Simulation summary

With LDA, we obtain for YGa3N4 (space group Cmmm, #65) (remark: doubtful) a D(E) averaged from about 0.2 eV below to about 0.2 eV above EF of 0.073 states/eV per atom.
With GGA-PBEsol, we obtain for AgCuAl3 (space group Cm, #8) (+2.4% [100] uniaxial strain, lateral dimensions fixed) a D(E) averaged from about 0.2 eV below to about 0.2 eV above EF of 0.333 states/eV per atom, an elastic strain energy of 3.913 meV atom⁻¹ and an applied uniaxial stress (σ > 0 for tension) of 3.160 GPa.
With GGA-PBEsol, we obtain for Sr2TaHfO6 (space group P4/mmm, #123) (5 GPa) a D(E) averaged from about 0.2 eV below to about 0.2 eV above EF of 0.215 states/eV per atom.
Calculations on Ta2Ru2IrCo3 (space group C2/m, #12) ((001) plane strained biaxially by +0.75%) with GGA-PBE yield a D(E) averaged from about 0.2 eV below to about 0.2 eV above EF of 0.972 states/eV per atom.
With GGA-PBE, we obtain for Hg2AsBr (space group P3m1, #156) a D(E) averaged from about 0.2 eV below to about 0.2 eV above EF of 0.149 states/eV per atom.
With GGA-PBE, we obtain for MnFeCo6 (space group P4/mmm, #123) ((110) plane strained biaxially by -0.8%) (remark: doubtful) a D(E) averaged from about 0.2 eV below to about 0.2 eV above EF of 1.228 states/eV per atom, a spin polarization near EF of -40.14 % and a largest single-site spin moment (m_max) of 2.504 μ_B.
Calculations on B2 CoFe with GGA-PBE yield a D(E) averaged from about 0.2 eV below to about 0.2 eV above EF of 0.720 states/eV per atom, an average Fermi velocity of 3.620 10⁵ m/s, a spin polarization near EF of -58.84 % and a largest single-site spin moment (m_max) of 2.771 μ_B. Experiment gives CoFe (Pm-3m) an ordered moment of 2.9 μB (for Fe, ordered alloy, neutron diffraction and magnetometer).
With LDA, we obtain for IrCu3 (space group Cmmm, #65) (8 GPa) a D(E) averaged from about 0.2 eV below to about 0.2 eV above EF of 0.514 states/eV per atom and an average Fermi velocity of 5.325 10⁵ m/s.
With r²SCAN, we obtain for W3Re (space group R-3m, #166) a D(E) averaged from about 0.2 eV below to about 0.2 eV above EF of 0.644 states/eV per atom and an average Fermi velocity of 6.937 10⁵ m/s.
With GGA-PBEsol, we obtain for Au4InAg (space group R3, #146) a D(E) averaged from about 0.2 eV below to about 0.2 eV above EF of 0.294 states/eV per atom.
With GGA-PBE, we obtain for Pd3AuCu4 (space group Pmm2, #25) (-3% [001] uniaxial strain, lateral dimensions fixed) (remark: doubtful: the k-mesh, or the interpolation on it, may be too coarse) a D(E) averaged from about 0.2 eV below to about 0.2 eV above EF of 0.413 states/eV per atom.
Calculations on Zr2CN (space group C2/m, #12) ((001) plane strained biaxially by +3.6%, remaining dimensions unchanged) with PW91 yield a D(E) averaged from about 0.2 eV below to about 0.2 eV above EF of 0.283 states/eV per atom.
With vdW-DF2, we obtain for LiFeP (space group P4/nmm) (+3% uniaxial strain along [001]) a D(E) averaged from about 0.2 eV below to about 0.2 eV above EF of 0.591 states/eV per atom, an elastic strain energy of 3.618 meV atom⁻¹ and an applied uniaxial stress (σ > 0 for tension) of 2.795 GPa.
Calculations on ordered Ta0.5Nb0.5Co3 (space group P-6m2, #187) (-1.2% [0001] uniaxial strain) with r²SCAN yield a D(E) averaged from about 0.2 eV below to about 0.2 eV above EF of 0.844 states/eV per atom, an elastic strain energy of 2.271 meV atom⁻¹ and an applied uniaxial stress (σ > 0 for tension) of -4.969 GPa.
With revPBE, we obtain for CuNiCl4 (space group Cmmm, #65) a D(E) averaged from about 0.2 eV below to about 0.2 eV above EF of 0.490 states/eV per atom, a spin polarization near EF of 85.75 % and a largest single-site spin moment (m_max) of 1.188 μ_B.
With SCAN, we obtain for PtPdNi2Si4 (space group Pm, #6) ((100) plane strained biaxially by +2%) a D(E) averaged from about 0.2 eV below to about 0.2 eV above EF of 0.281 states/eV per atom.
Calculations on zb-manganese monoarsenide with LDA yield a D(E) averaged from about 0.2 eV below to about 0.2 eV above EF of 1.183 states/eV per atom, an average Fermi velocity of 3.353 10⁵ m/s, a spin polarization near EF of -31.13 %, a largest single-site spin moment (m_max) of 2.509 μ_B and a total-energy difference E − E_Pnma of 743.0 meV atom⁻¹. When MnAs (NiAs type, P63/mmc) is measured, the ordered moment is 3.5 μB (powder, for Mn, 130 K, magnetic form factor extrapolated to zero scattering vector, neutron diffraction).
Calculations on ZrNb2CN2 (space group Immm, #71) (in the unit cell of TaNb2CN2) with SCAN yield a D(E) averaged from about 0.2 eV below to about 0.2 eV above EF of 0.375 states/eV per atom.
Calculations on HfNiSi4 (space group R-3m) with GGA-PBE yield a D(E) averaged from about 0.2 eV below to about 0.2 eV above EF of 0.321 states/eV per atom.
Calculations on PtAgCu3 (space group R3m, #160) with r²SCAN+rVV10 yield a D(E) averaged from about 0.2 eV below to about 0.2 eV above EF of 0.317 states/eV per atom.
Calculations on LaB6 (space group Pm-3m) (+1.5% shear strain between [110] and [001]) with GGA-PBEsol yield a D(E) averaged from about 0.2 eV below to about 0.2 eV above EF of 0.136 states/eV per atom.
With GGA-PBE, we obtain for TiTaC2 (space group R-3m, #166) ((0001) plane strained biaxially by -1.5%) a D(E) averaged from about 0.2 eV below to about 0.2 eV above EF of 0.289 states/eV per atom and an average Fermi velocity of 6.973 10⁵ m/s.
With LDA, we obtain for GaSbTe3 (space group C2/m) a D(E) averaged from about 0.2 eV below to about 0.2 eV above EF of 0.377 states/eV per atom.
With LDA, we obtain for Ta2Mo2CN3 (space group P4/mmm, #123) (8 GPa) a D(E) averaged from about 0.2 eV below to about 0.2 eV above EF of 0.611 states/eV per atom.
With r²SCAN, we obtain for HfNbAlC (space group P-3m1, #164) a D(E) averaged from about 0.2 eV below to about 0.2 eV above EF of 0.322 states/eV per atom.
With GGA-PBE, we obtain for Mn2Fe2PtNi5 (space group P4mm, #99) (-1% [001] uniaxial strain) a D(E) averaged from about 0.2 eV below to about 0.2 eV above EF of 1.019 states/eV per atom, a spin polarization near EF of -43.39 %, a largest single-site spin moment (m_max) of 3.343 μ_B, an elastic strain energy of 0.288 meV atom⁻¹ and an applied uniaxial stress (σ > 0 for tension) of -0.843 GPa.
With GGA-PBE, we obtain for TiSi (titanium monosilicide) (space group Cmmm, #65) (-3.6% [001] uniaxial strain, lateral dimensions fixed) a D(E) averaged from about 0.2 eV below to about 0.2 eV above EF of 0.602 states/eV per atom, an average Fermi velocity of 4.420 10⁵ m/s, an elastic strain energy of 16.90 meV atom⁻¹ and an applied uniaxial stress (σ > 0 for tension) of -9.794 GPa.
Calculations on Zr3Nb3Ga2 (space group Pmm2, #25) with GGA-PBEsol yield a D(E) averaged from about 0.2 eV below to about 0.2 eV above EF of 1.276 states/eV per atom.
With GGA-PBEsol, we obtain for MnTe (manganese(II) telluride) (space group Fm-3m, #225) a D(E) averaged from about 0.2 eV below to about 0.2 eV above EF of 0.781 states/eV per atom, an average Fermi velocity of 5.282 10⁵ m/s, a spin polarization near EF of -42.39 % and a largest single-site spin moment (m_max) of 3.803 μ_B. As measured, MnTe (hexagonal NiAs type, P63/mmc) has an ordered moment of 4.8 μB (for Mn, neutron diffraction).
With r²SCAN, we obtain for PdAuSn6Bi2 (space group P2, #3) (remark: doubtful) a D(E) averaged from about 0.2 eV below to about 0.2 eV above EF of 0.361 states/eV per atom.
With GGA-PBEsol, we obtain for hcp Zn (space group P63/mmc) a D(E) averaged from about 0.2 eV below to about 0.2 eV above EF of 0.190 states/eV per atom.
Calculations on ScBN2 (space group P-6m2, #187) with r²SCAN+rVV10 (remark: doubtful) yield a D(E) averaged from about 0.2 eV below to about 0.2 eV above EF of 0.219 states/eV per atom.